First-principles data

Pb2SrS3 (#164) was studied in GLLB-SC, where its hole mass (harmonic mean over directions) equals 0.355 m_e.
Within PBE0+SOC, BaCa3Te4 (P4/mmm) is found to have a theoretical band gap of 2.56 eV.
Within DFT-r2SCAN, In3Sn (#221) is found to have a lattice constant a of 4.759 Å, a density of 7.135 g/cm³ and a mean distance to the nearest neighbour of 3.365 Å.
Ca2MgO3 (P-3m1) was studied in GW (G0W0 from r2SCAN), where its theoretical band gap equals 6.63 eV.
Within PET-MAD-S 1.6 (machine-learned potential), BeZn4Te5 (I-4m2) is found to have a shear modulus (Hill average) of 26.14 GPa, a Young's modulus (Hill average) of 66.55 GPa, an elastic constant C11 of 88.12 GPa, an elastic constant C12 of 19.31 GPa, an elastic constant C13 of 38.16 GPa and an elastic constant C33 of 71.88 GPa.
Within CAM-B3LYP+SOC, Al3GaSb2Bi2 (#42) (uniaxial [010] strain of -3%) is found to have a theoretical band gap of 2.41 eV.
CuAgSn (#129) was studied in DFT-PBEsol, where its bulk modulus equals 85 GPa.
Within DFT-PBEsol, calcium magnesium silicide (#129) is found to have a bulk modulus of 51 GPa.
MoNiGa (I4mm) was studied in DFT-r2SCAN, where its theoretical band gap equals 0.00 eV.
Ga4B2As3Sb3 (#156) was studied in DFT-r2SCAN, where its lattice constant a equals 3.993 Å, its lattice constant c equals 19.72 Å, its density equals 5.431 g/cm³ and its mean distance to the nearest neighbour equals 2.366 Å.
Within vdW-DF-C09, CoAl2 (#225) is found to have a bulk modulus of 122 GPa.
Ta7Ir (#200) was studied in DFT-PBEsol (remark: without LO-TO splitting), where its top optical phonon equals 242 cm⁻¹.
Hg2Zn3S2Te3 (#160) ([1-100]–[11-20] shear strain: +3%) was studied in DFT-r2SCAN, where its mean distance to the nearest neighbour equals 2.520 Å, its shortest distance from S to its first shell of neighbours equals 2.313 Å and its longest distance from S to its first shell of neighbours equals 2.602 Å.
Ti2SiGeO8 (#119) (constrained to the Hf2SiGeO8 lattice) was studied in HISS, where its theoretical band gap equals 4.57 eV.
Within BLYP, Fe3Ge (Pm-3m) (-1.6% biaxial strain in the (001) plane) is found to have a density of states within about 0.2 eV of the Fermi level of 0.827 states/eV per atom, a mean Fermi velocity of 2.426 10⁵ m/s, a spin polarisation near the Fermi level of -49.73 %, a largest spin moment on one atom of 2.220 μB, an energy relative to the unstrained cell of 3.277 meV/atom and a mean in-plane stress, positive in tension of -2.716 GPa. Measurements on unstrained Fe3Ge (Pm-3m) find an ordered moment of 2.2 μB (for Fe, by magnetisation measurements).
TaMo4 (#87) ((001) plane strained biaxially by +3.6%) was studied in DFT-r2SCAN, where its strain normal to the (001) plane equals -2.224 %.
Within DFT-r2SCAN, ZrHf2CN2 (#44) is found to have a theoretical band gap of 0.00 eV.
PtSiO3 (#12) was studied in DFT-HSE06 (remark: doubtful), where its hole mass (harmonic mean over directions) equals 2.689 m_e.
Within DFT-r2SCAN, Pb4SnSe2Te3 (#160) is found to have a volume of 32.1 Å³ per atom.
Within rev-vdW-DF2, BaTlSb (Cmc21) is found to have a volume of 39.8 Å³ per atom.
SrPt2GeAl (I-4m2) was studied in MACE-MPA-0 (machine-learned potential) (remark: without LO-TO splitting), where its top optical phonon equals 247 cm⁻¹.
B5Bi2As2Sb (#160) ((0001) plane strained biaxially by +1%) was studied in r2SCAN+SOC, where its volume equals 17.6 Å³ per atom.
Within DFT-r2SCAN, WNi6Zn (#123) ((001) plane strained biaxially by +1%) is found to have a volume of 11.4 Å³ per atom.
Rb2AgZrOF5 (I4mm) was studied in DFT-HSE06, where its volume equals 18.6 Å³ per atom.